Simulation summary

We ran r²SCAN on VW3 (Fm-3m) and found that its total magnetic moment per atom is 0.00 μB per atom. We ran r2SCAN+rVV10 on CaFeSbI7 (P-1) and found that its total magnetic moment per atom is 0.40 μB per atom. When Sr2TiVO6 (P4/mbm) is calculated with r2SCAN+U, the total magnetic moment per atom is 0.00 μB per atom. When TlMgScS3 (P2/m) is calculated with r2SCAN+rVV10, the total magnetic moment per atom is 0.00 μB per atom. When MnFe2As (Fm-3m) is calculated with GGA-PBE, the total magnetic moment per atom is 1.00 μB per atom. We ran r2SCAN+U on Fe2OCl2 (I4/mmm) and found that its total magnetic moment per atom is 0.00 μB per atom. We ran r²SCAN on LuNbOs2 (P4/mmm) and found that its total magnetic moment per atom is 0.00 μB per atom. We ran r²SCAN on KInTe2 (I-42d) and found that its total magnetic moment per atom is 0.00 μB per atom. When V5F12 (C2/m) is calculated with r2SCAN+U (remark: the magnetic order is undecided), the total magnetic moment per atom is 0.76 μB per atom. We ran GGA-PBE on K4PdSn4 (F-43m) and found that its total magnetic moment per atom is 0.00 μB per atom. When K2NiS2 (Immm) is calculated with r2SCAN+rVV10, the total magnetic moment per atom is 0.00 μB per atom. When FeF3 (Imma) is calculated with r2SCAN+U, the total magnetic moment per atom is 0.00 μB per atom. We ran GGA-PBE on NaSrAs (P4/nmm) and found that its total magnetic moment per atom is 0.00 μB per atom. We ran r²SCAN on La4AsP2 (I-42d) and found that its total magnetic moment per atom is 0.00 μB per atom. We ran r2SCAN+U+rVV10 on CsTiCl4 (Amm2) and found that its total magnetic moment per atom is 0.00 μB per atom. We ran r2SCAN+U+rVV10 on FeBr2 (C2/m) and found that its total magnetic moment per atom is 0.00 μB per atom. In the lab, FeBr2 (P-3m1) shows a saturation moment per atom of 1.416 μB (in a saturating field, 4.2 K, magnetization above the metamagnetic transition at 3.15 T).